layered hexagonal AlN(10$\bar{1}$0) surface, 17.2 Å slab | PW91 (remark: doubtful: it includes the strain energy of another functional's geometry) | surface energy: 1.82 J/m2
Ga$_2$TeSe (space group P$\bar{6}$m2) | DFT (LDA) (remark: doubtful: the gap is so narrow that the bands may be crossed or inverted) | calculated band gap: 0.14 eV; vs experiment: GaTe0.5Se0.5 (alloy, monoclinic, C2/m): band gap 1.8 eV (nanostructure, photoluminescence)
In$_6$Sb$_2$AsP$_3$ (space group P31m) | SevenNet-0 (machine-learned potential) | volume: 30.2 Å³/atom
FeTeS (space group Pmn2$_1$) | DFT (r2SCAN) (remark: doubtful: it includes the strain energy of another functional's geometry) | formation energy: -0.20 eV/atom
SnSSe, 2D sheet | DFT (PBE) (remark: doubtful) | electron affinity: 5.00 eV
SnGe$_3$S$_4$, 2D sheet | revPBE (remark: doubtful) | ionization energy: 5.15 eV
niobium lead sulfide NbPbS$_2$ (space group P6$_3$/mmc), Te at the S position (TeS), 1 out of 16 | DFT (r2SCAN) | lattice constant a: 3.394 Å | lattice constant c: 18.04 Å | mean distance from the doped site to its 3 nearest neighbours: 2.747 Å | change in volume per atom: 2.025 %
In$_2$AsP (space group P$\bar{4}$m2) | DFT (PBEsol) | lattice constant a: 4.231 Å | lattice constant c: 5.981 Å
chalcopyrite ZnSiP$_2$ | HSE06@PBE | calculated band gap: 2.05 eV; vs experiment: band gap 2.13 eV (chalcopyrite, 300 K, pseudodirect, undoped)
titanium molybdenum nitride TiMoN$_2$ (space group P$\bar{6}$m2), (11$\bar{2}$0) facet, 4.3 Å slab | DFT (PBEsol) | work function: 3.91 eV
hafnium sulfide HfS$_3$ (space group P2$_1$/m) | PBE0@PBE | calculated smallest direct gap: 2.732 eV; vs experiment: HfS3 (monoclinic ZrSe3-type, P21/m): smallest direct gap 2.3 eV (nanostructure, UV-vis-NIR absorption)
Zn$_3$SSe$_2$(11$\bar{2}$0) surface (space group P3m1), 8.0 Å slab | PBE+D4 | calculated band gap: 2.02 eV
In$_3$GaTe$_2$Se$_2$ (space group P3m1) | PBE+D3(BJ) | lattice constant a: 4.112 Å | lattice constant c: 16.73 Å
SrBiO2I (space group Cmcm) | MACE-MPA-0 (machine-learned potential) | formation energy: -2.01 eV/atom
tungsten sulfide WS$_2$, neutral antisite S on the W sublattice (SW) in a sheet, 36-site supercell | GFN1-xTB (tight binding) | calculated widest gap near the Fermi level: 0.689 eV | calculated gap between filled and empty levels: 0.600 eV
ruthenium selenide RuSe$_2$ (space group Pa$\bar{3}$), (001) facet, 8.9 Å slab | DFT (PBE) | ionization energy: 4.88 eV
AuBiAsBr (space group R3m) | DFT (LDA) | density of states within about 0.2 eV of the Fermi level: 0.145 states/eV per atom
sodium antimonide NaSb (space group P2$_1$/c), (001) facet, 16.4 Å slab | PW91 | electron affinity: 2.72 eV
ferroelectric orthorhombic HfO$_2$ | revTPSS (remark: doubtful: it includes the strain energy of another functional's geometry) | formation energy: -3.55 eV/atom; vs experiment: HfO2 (phase not stated): formation enthalpy -271.5 kcal/mol (298 K)
intermetallic La$_3$In$_4$Ga (space group I4/mcm) | optB88-vdW | volume: 29.0 Å³/atom
intermetallic Ru$_2$IrAg (space group Pmmm) | DFT (PBE) | lowest optical phonon at the zone centre (negative if imaginary): 107.9 cm⁻¹
Hf$_4$CN(010) surface (space group Cmmm), 3.8 Å slab | DFT (PBEsol) | density of states within about 0.2 eV of the Fermi level: 0.918 states/eV per atom
tantalum niobium carbide TaNbC$_2$ (space group R$\bar{3}$m) | DFT (PBEsol) | lattice constant a: 3.144 Å | lattice constant c: 15.40 Å | density: 11.25 g/cm³ | mean distance to the nearest neighbour: 2.218 Å | shortest distance between two atoms: 2.214 Å
NbSi$_5$C$_6$ (space group P3m1), B at the C position (BC) (site 3 of 6), doped with 16.7% boron | DFT (PBEsol) | density of states within about 0.4 eV of the Fermi level: 0.097 states/eV per atom